Simulation summary

compound  symmetry  case  experimental value  functional  result
hexagonal WMoSe4  P-6m2, #187  uniaxial [0001] strain of -2.25%, laterally clamped  Mo0.5W0.5Se2 (monolayer, P63/mmc): optical gap = 1.57 eV (monolayer, 300 K, photoluminescence)  PBE0@PBE  computed band gap 1.71 eV
tetragonal CaYPS  P4/mmm, #123  -  -  DFT-PBEsol  density of states within about 0.2 eV of the Fermi level 0.036 states/eV per atom; shear modulus (Hill average) 53.26 GPa; Young's modulus (Hill average) 129.7 GPa; elastic constant C11 143.6 GPa; elastic constant C12 65.58 GPa; elastic constant C13 24.73 GPa
tetragonal W4AlN5  I4/m, #87  under 3 GPa  -  DFT-PBEsol  lattice constant a 6.789 Å; lattice constant c 4.196 Å; density 14.29 g/cm³; mean distance to the nearest neighbour 2.045 Å
purple plague (AuAl2)  Fm-3m, #225  -  volume = 18.00 Å³/atom (diffraction)  r²SCAN+D3(BJ)  volume 17.8 Å³ per atom
orthorhombic La3Ru4Fe4B6  Fmm2, #42  -  -  DFT-PBEsol  volume 12.8 Å³ per atom
cubic Hf4C3N  Pm-3m, #221  -  -  PET-OMat-S (machine-learned potential)  volume 12.3 Å³ per atom
monoclinic BiAsSb6Se12  Pm, #6  (001)-plane biaxial strain: +0.5%  -  PBE+D3(BJ)  energy relative to the unstrained cell 0.352 meV/atom; mean in-plane stress, positive in tension 0.443 GPa
monoclinic In3AlSb4  Pm, #6  uniaxial strain ∥ [100]: +1%  -  DFT-PBE  energy relative to the unstrained cell 0.589 meV/atom; uniaxial stress, positive in tension 0.560 GPa